First-principles data

Task: estimate the DFT-LDA result for cubic La2RuCoO6 (space group Fm-3m).
Answer: D_calc 7.872 g/cm^3, average nearest-neighbor distance 2.057 angstrom, unit-cell parameter a 7.665 angstrom and average distance from the Co site to its 6 nearest neighbors 1.886 angstrom

Task: estimate the DFT (PBEsol) result for tetragonal Pb2HfSnO6 (space group P4/mmm).
Answer: D_calc 9.792 g/cm^3, average nearest-neighbor distance 2.207 angstrom, unit-cell parameter a 4.104 angstrom, unit-cell parameter c 8.133 angstrom and average distance from the Sn site to its 6 nearest neighbors 2.042 angstrom

Q: What does DFT (PBE) give for cubic MgCdAl4O8 (space group F-43m) (+1.5% biaxial strain in the (001) plane)?
A: The D_calc is 4.229 g/cm^3, the average nearest-neighbor distance is 1.950 angstrom, the shortest center-to-vertex distance in the Cd coordination polyhedron is 2.105 angstrom, the distance from Cd to its farthest first-shell neighbor is 2.105 angstrom and the lattice strain Δd/d0 of the (001) planes is -1.833 %.

Task: estimate the DFT (PBEsol) result for cubic ZrTi3N4 (space group Pm-3m).
Answer: D_calc 6.018 g/cm^3, average nearest-neighbor distance 2.157 angstrom, unit-cell parameter a 4.313 angstrom and average distance from the Ti site to its 6 nearest neighbors 2.157 angstrom

Task: estimate the DFT (PBEsol) result for half-Heusler NiScSb.
Answer: D_calc 6.840 g/cm^3, average nearest-neighbor distance 2.610 angstrom, unit-cell parameter a 6.027 angstrom and average distance from the Sc site to its 4 nearest neighbors 2.610 angstrom
Experimentally, it has a = 6.07 Å (X-ray diffraction).

Task: estimate the DFT (PBE) result for hexagonal LaAgAu (space group P-6m2).
Answer: D_calc 9.890 g/cm^3, average nearest-neighbor distance 2.957 angstrom, unit-cell parameter a 4.790 angstrom, unit-cell parameter c 3.750 angstrom and average distance from the Au site to its 3 nearest neighbors 2.765 angstrom

Q: What does DFT (PBE) give for C3Si5 (space group Pm)?
A: The D_calc is 2.853 g/cm^3, the average nearest-neighbor distance is 1.843 angstrom, the unit-cell parameter a is 5.761 angstrom, the b is 3.177 angstrom, the unit-cell parameter c is 5.920 angstrom and the ∠(a, c) of the conventional cell is 108.6 degrees.

Q: What does r2SCAN meta-GGA give for tetragonal SrAl2PbO6 (space group I-42m)?
A: The D_calc is 6.967 g/cm^3, the average nearest-neighbor distance is 2.001 angstrom, the unit-cell parameter a is 5.306 angstrom, the unit-cell parameter c is 7.530 angstrom and the average distance from the Pb site to its 4 nearest neighbors is 2.225 angstrom.

Task: estimate the DFT (PBEsol) result for rhombohedral GaScO3 (space group R3).
Answer: D_calc 4.905 g/cm^3, average nearest-neighbor distance 1.977 angstrom, unit-cell parameter a 5.239 angstrom, unit-cell parameter c 13.90 angstrom and average distance from the Sc site to its 6 nearest neighbors 2.117 angstrom

Task: estimate the DFT (PBEsol) result for tetragonal Ni6SiS2 (space group I4mm).
Answer: D_calc 6.964 g/cm^3, average nearest-neighbor distance 2.249 angstrom, unit-cell parameter a 3.469 angstrom, unit-cell parameter c 17.61 angstrom and d_avg (S site to first-shell neighbours) 2.297 angstrom

Q: What does DFT (PBE) give for Mg6HgS7 (space group R-3m)?
A: The D_calc is 3.675 g/cm^3, the average nearest-neighbor distance is 2.629 angstrom, the unit-cell parameter a is 3.731 angstrom, the unit-cell parameter c is 64.17 angstrom and the average distance from the Hg site to its 6 nearest neighbors is 2.760 angstrom.

Q: What does DFT (PBE) give for cubic BaSrHf2O6 (space group Fm-3m)?
A: The D_calc is 7.731 g/cm^3, the average nearest-neighbor distance is 2.261 angstrom, the unit-cell parameter a is 8.351 angstrom and the average distance from the Hf site to its 6 nearest neighbors is 2.088 angstrom.

Q: What does DFT (PBE) give for ErS (space group F-43m) (-0.75% biaxial strain in the (001) plane)?
A: The D_calc is 5.520 g/cm^3, the average nearest-neighbor distance is 2.691 angstrom, the shortest center-to-vertex distance in the Er coordination polyhedron is 2.691 angstrom, the distance from Er to its farthest first-shell neighbor is 2.691 angstrom and the lattice strain Δd/d0 of the (001) planes is 1.068 %.
Measurements on unstrained ErS (Fm-3m) find a density of 8.38 g/cm³.

Q: What does DFT (PBE) give for Mg2SSe (space group P3m1)?
A: The D_calc is 2.662 g/cm^3, the average nearest-neighbor distance is 2.498 angstrom, the unit-cell parameter a is 4.149 angstrom, the unit-cell parameter c is 6.679 angstrom and the average distance from the Mg site to its 4 nearest neighbors is 2.530 angstrom.

Q: What does PBE+D3(BJ) give for orthorhombic AlB5Sb6 (space group Amm2)?
A: The D_calc is 4.894 g/cm^3, the average nearest-neighbor distance is 2.185 angstrom, the unit-cell parameter a is 7.175 angstrom, the b is 3.808 angstrom, the unit-cell parameter c is 20.16 angstrom and the d_avg (Sb site to first-shell neighbours) is 2.180 angstrom.

Q: What does DFT (PBEsol) give for SnO2 (space group P3221)?
A: The D_calc is 5.070 g/cm^3, the average nearest-neighbor distance is 1.957 angstrom, the unit-cell parameter a is 5.228 angstrom, the unit-cell parameter c is 6.256 angstrom and the average distance from the Sn site to its 4 nearest neighbors is 1.963 angstrom.
As measured, SnO2 (phase not stated) has a density of 6950 kg/m³, or 6.95 g/cm³ (tetragonal).

Q: What does r2SCAN meta-GGA give for trigonal Ti5SiC6 (space group P31m)?
A: The D_calc is 4.012 g/cm^3, the average nearest-neighbor distance is 2.004 angstrom, the unit-cell parameter a is 6.129 angstrom, the unit-cell parameter c is 4.320 angstrom and the average distance from the Ti site to its 4 nearest neighbors is 2.081 angstrom.

Task: estimate the DFT (PBEsol) result for orthorhombic Ag3In (space group Cmmm).
Answer: D_calc 9.929 g/cm^3, average nearest-neighbor distance 2.812 angstrom, unit-cell parameter a 3.209 angstrom, b 4.828 angstrom, unit-cell parameter c 9.465 angstrom and shortest interatomic distance involving Ag 2.783 angstrom

Q: What does r2SCAN meta-GGA give for Y3GaP4 (space group Pm-3m)?
A: The D_calc is 4.321 g/cm^3, the average nearest-neighbor distance is 2.807 angstrom, the unit-cell parameter a is 5.614 angstrom and the average distance from the Ga site to its 6 nearest neighbors is 2.807 angstrom.

Q: What does DFT (PBEsol) give for rhombohedral silver chromium diselenide (space group R3m) (spins alternating (10-10) planes)?
A: The D_calc is 6.602 g/cm^3 and the average nearest-neighbor distance is 2.501 angstrom.

Q: What does DFT (PBEsol) give for trigonal NbSiC2 (space group P3m1)?
A: The D_calc is 4.968 g/cm^3, the average nearest-neighbor distance is 1.957 angstrom, the unit-cell parameter a is 3.201 angstrom, the unit-cell parameter c is 16.38 angstrom and the average distance from the Nb site to its 4 nearest neighbors is 2.061 angstrom.

Task: estimate the DFT (PBE) result for ScAl3O6 (space group P-3m1).
Answer: D_calc 3.694 g/cm^3, average nearest-neighbor distance 1.909 angstrom, unit-cell parameter a 3.137 angstrom, unit-cell parameter c 11.71 angstrom and d_avg (Al site to first-shell neighbours) 1.923 angstrom

Task: estimate the DFT (PBE) result for RuTaO4 (space group Cmmm).
Answer: D_calc 8.305 g/cm^3, average nearest-neighbor distance 2.011 angstrom, unit-cell parameter a 6.680 angstrom, b 6.733 angstrom, unit-cell parameter c 3.077 angstrom and average distance from the Ta site to its 6 nearest neighbors 2.010 angstrom

Q: What does DFT (PBE) give for hexagonal BaSrHf2S6 (space group P-6m2)?
A: The D_calc is 5.127 g/cm^3, the average nearest-neighbor distance is 2.717 angstrom, the unit-cell parameter a is 6.841 angstrom, the unit-cell parameter c is 6.186 angstrom and the average distance from the Hf site to its 6 nearest neighbors is 2.542 angstrom.

Q: What does DFT-LDA give for rhombohedral Hg5STe4 (space group R3m)?
A: The D_calc is 8.077 g/cm^3, the average nearest-neighbor distance is 2.713 angstrom, the unit-cell parameter a is 4.480 angstrom, the unit-cell parameter c is 54.84 angstrom and the average distance from the Hg site to its 4 nearest neighbors is 2.746 angstrom.

Task: estimate the DFT (PBE) result for cubic NbSTe (space group F-43m).
Answer: D_calc 5.551 g/cm^3, average nearest-neighbor distance 2.596 angstrom, unit-cell parameter a 10.65 angstrom and average distance from the Nb site to its 3 nearest neighbors 2.428 angstrom

Q: What does DFT (PBE) give for PbZrO3 (space group Pnma)?
A: The D_calc is 7.981 g/cm^3, the average nearest-neighbor distance is 2.211 angstrom, the unit-cell parameter a is 5.899 angstrom, the b is 8.319 angstrom, the unit-cell parameter c is 5.875 angstrom and the shortest interatomic distance involving Pb is 2.571 angstrom.
In experiments on PbZrO3 (Pbam), the density is 8.3 g/cm³.

Q: What does DFT (PBE) give for B20 nickel monosilicide?
A: The D_calc is 6.248 g/cm^3, the average nearest-neighbor distance is 2.365 angstrom, the unit-cell parameter a is 4.518 angstrom and the shortest interatomic distance involving Ni is 2.365 angstrom.
Experiment gives NiSi (Pnma) a density of 5.99 g/cm³.

Q: What does r2SCAN meta-GGA give for tetragonal MgSr2TeO6 (space group P4/mmm) (P4/mmm order with 33% unlike pairs)?
A: The D_calc is 5.429 g/cm^3 and the average nearest-neighbor distance is 2.056 angstrom.

Q: What does DFT (PBE) give for HfGeO4 (space group P-4m2)?
A: The D_calc is 8.008 g/cm^3, the average nearest-neighbor distance is 1.964 angstrom, the unit-cell parameter a is 3.463 angstrom, the unit-cell parameter c is 5.448 angstrom and the average distance from the Ge site to its 4 nearest neighbors is 1.936 angstrom.

Q: What does DFT (PBE) give for monoclinic SbBO3 (space group P2_1/m)?
A: The D_calc is 4.074 g/cm^3, the average nearest-neighbor distance is 1.505 angstrom, the unit-cell parameter a is 4.569 angstrom, the b is 5.158 angstrom, the unit-cell parameter c is 6.647 angstrom and the ∠(a, c) of the conventional cell is 110.0 degrees.

Task: estimate the DFT (PBEsol) result for tetragonal Ag2Li2OI2 (space group I4/mmm).
Answer: D_calc 5.747 g/cm^3, average nearest-neighbor distance 2.291 angstrom, unit-cell parameter a 4.523 angstrom, unit-cell parameter c 14.11 angstrom and average distance from the Ag site to its 2 nearest neighbors 2.261 angstrom